DFT results

GFN1-xTB (tight binding) gives Ga4P2AsSb (Amm2) (remark: without LO-TO splitting) a maximum zone-center phonon frequency (no LO-TO splitting) of 299 cm^-1.
DFT (PBEsol) predicts that LaY3O6 (R32) (R3 order with 38% unlike pairs) has a volume per atom of 14.9 Å3/atom.
PET-OMAD-S (machine-learned potential) predicts that TiHfSi4N8 (Pm) has a formation energy per atom of -1.23 eV per atom.
BLYP gives MnFePd6 intermetallic (P4/mmm) an electronic DOS in a window of about ±0.2 eV centered on the Fermi energy of 0.702 states/eV per atom, a spin polarization ratio near the Fermi energy of -20.95 % and a maximum spin magnetic moment on a single atom of 4.034 Bohr magnetons.
DFT (LDA) predicts that TiIn3O6 (titanium indium oxide) (R3) has a net magnetization of 0.05 μB per atom.
DFT (PBE) predicts that CuAg2TeS3Cl (Cm) has a volume per atom of 23.9 Å3/atom.
SCAN gives cubic Ag2O (Pn-3m) ((001) biaxial strain, ε = -1.5%) a calculated energy gap of 0.21 eV. In experiments on unstrained Ag2O (Pn-3m), the band gap is 1.2 eV (300 K).
SevenNet-l3i5 (machine-learned potential) gives ordered NbW0.5Mo1.5 (Cmm2) ((001) biaxial strain, ε = -1%) a volume per atom of 16.5 Å3/atom.
DFT (r2SCAN) predicts that LaRu2P2 (lanthanum ruthenium phosphide) (I4/mmm) (remark: doubtful: it includes the strain energy of another functional's geometry) has a formation energy per atom of -1.14 eV per atom.
rVV10 predicts that B2NSb (P-3m1) has an electronic DOS in a window of about ±0.2 eV centered on the Fermi energy of 0.224 states/eV per atom.
DFT (PBEsol) gives SnSi3Ge4 (Pmm2) a volume per atom of 23.0 Å3/atom.
DFT (r2SCAN) gives HfV2TiSi8 (hafnium vanadium titanium silicide) (Cm) (under biaxial strain of +1% in the (001) plane, other dimensions fixed) an electronic DOS in a window of about ±0.4 eV centered on the Fermi energy of 0.430 states/eV per atom, an E_strain of 2.633 meV/atom and a mean in-plane stress σ∥ (positive = tensile) of 2.890 GPa.
DFT (PBEsol) gives TaK2SbO6 (P4/mmm) a wavenumber of the lowest-lying optical phonon at the Brillouin zone centre (negative if imaginary) of 79.93 cm^-1.
DFT (PBEsol) predicts that γ-P3N5 (Imm2) (uniaxial strain ε = -2.4% along [001]) has a wavenumber of the lowest-lying optical phonon at the Brillouin zone centre (negative if imaginary) of 257.6 cm^-1, a ⟨ε∞⟩ of 5.428 and a static refractive index n(0) averaged over directions of 2.330.
PET-OMat-S (machine-learned potential) predicts that V6PN2 (P-31c) has a bulk modulus of 223 GPa.
PBE+D3(BJ) gives Nb4SSe7 (P3m1) (-3% biaxial strain in the (0001) plane) an ε⊥ (normal to the (0001) plane) of 1.147 %.
rev-vdW-DF2 gives orthorhombic GeSe (uniaxial strain ε = -1.5% along [001]) a volume per atom of 23.5 Å3/atom. As measured, unstrained GeSe (Pnma) has a volume of 22.91 Å³/atom (diffraction).
MACE-MPA-0+D3(BJ) (machine-learned potential) predicts that 3R-MoS2 (R3m) ((0001) biaxial strain, ε = +2.25%) has a wavenumber of the lowest-lying optical phonon at the Brillouin zone centre (negative if imaginary) of 276.9 cm^-1.
PET-MAD-S 1.6 (machine-learned potential) gives MnP-type NiSi (Pnma) a volume per atom of 11.9 Å3/atom. As measured, it has a volume of 12.09 Å³/atom (diffraction).
PET-MAD-S 1.6 (machine-learned potential) predicts that rock salt ZrC (Fm-3m) (uniaxial strain ε = +3% along [001]) has an E_strain of 14.41 meV/atom and a tension-positive uniaxial stress of 11.20 GPa.
PET-OMat-S (machine-learned potential) gives GeTe (F-43m) (remark: doubtful: it includes the strain energy of another functional's geometry) an energy relative to the rock-salt phase of 233.6 meV/atom.
DFT (r2SCAN) predicts that Mg2GeO4 (P-3m1) (uniaxial strain ε = +0.8% along [11-20]) has an electron effective mass of 0.40 m_e.
DFT (PBEsol) predicts that soda niter (NaNO3) ((0001) biaxial strain, ε = +0.75%) has a wavenumber of the lowest-lying optical phonon at the Brillouin zone centre (negative if imaginary) of 69.27 cm^-1, a ⟨ε∞⟩ of 2.277, a static refractive index n(0) averaged over directions of 1.509 and a birefringence Δn (ne − no) of -0.231. Experimentally, unstrained NaNO3 (calcite type, R-3c) has a size of the birefringence of 0.25 (single crystal, optically negative). Experimentally, unstrained NaNO3 (nitratine, R-3c) has a refractive index of 1.5 (at 589 nm, mean refractive index).
HSE06@PBE predicts that SnSi7C8 (P3m1) (-2% uniaxial strain along [0001]) has a calculated lowest direct bandgap of 3.710 eV.
DFT (PBE) predicts that BaPbHf2O6 (barium lead hafnium oxide) (P4/mmm) ((001) biaxial strain, ε = -1%) (remark: doubtful) has a hole effective mass mh* harmonically averaged over directions of 1.493 m_e.
DFT (PBE) gives Al2Zr4CN (P-3m1) (remark: doubtful: it includes the strain energy of another functional's geometry) a formation energy per atom of -0.90 eV per atom.
DFT (r2SCAN) gives a sheet of BiSc5Se2Te7 an electron effective mass of 0.60 m_e.
MACE-MPA-0 (machine-learned potential) predicts that NaCaSb (sodium calcium antimonide) (P4/nmm) has a formation energy per atom of -0.67 eV per atom.
PET-MAD-S 1.6 (machine-learned potential) gives vacancy-ordered double perovskite Rb2SeBr6 a formation energy per atom of -1.18 eV per atom.
DFT (LDA) predicts that K2SnBr6 (potassium tin bromide) (Fm-3m) (under 2 GPa) has an electron effective mass of 0.19 m_e.
DFT (PBE) predicts that a two-dimensional structure of BiSbSeTe2 (+3% uniaxial strain along the shortest lattice vector) has a VBM depth below vacuum of 5.19 eV.
LAK predicts that WNbSTe3 (P3m1) has a calculated energy gap of 0.00 eV.